Calculated properties

formula & symmetry & functional & volume [Å³/atom] & measured \\
\hline
K2Pb2Ge2O7 & P-3 & r2SCAN meta-GGA & 17.6 & - \\
Ta2C & Pbcn & r2SCAN meta-GGA & 13.8 & Ta2C (P-3m1): volume 13.77 Å³/atom (293 K, diffraction) \\
TiVO4 & Cm & r2SCAN+U & 11.3 & - \\
Mg3VO4 & Cmmm & r2SCAN+U & 9.5 & - \\
AlCr3VSe8 & R3m & r2SCAN meta-GGA & 21.6 & - \\
β-Nb2C & P-31m & r2SCAN meta-GGA & 14.1 & - \\
Li2HfO3 & C2/c & r2SCAN meta-GGA & 9.9 & - \\
MoFeSi & F-43m & r2SCAN meta-GGA & 13.9 & - \\
Sb2SiTe4 & R-3m & r2SCAN+rVV10 & 30.3 & - \\
YBi2O4Cl & P4/mmm & r2SCAN meta-GGA & 16.7 & volume 16.46 Å³/atom (diffraction) \\
CsFe3(SeO3)2F6 & P-3m1 & r2SCAN+U & 15.3 & - \\
Ca2RhNbO6 & P21/c & r2SCAN meta-GGA & 11.7 & - \\
NdSbO4 & P21/c & r2SCAN meta-GGA & 13.3 & - \\
AuCu3-type PuPt3 & - & r2SCAN meta-GGA & 17.7 & volume 17.29 Å³/atom (diffraction) \\
BiTeI & P3m1 & r2SCAN+rVV10 & 38.4 & - \\
(O2)PdF5 & P1 & r2SCAN+rVV10 & 12.7 & - \\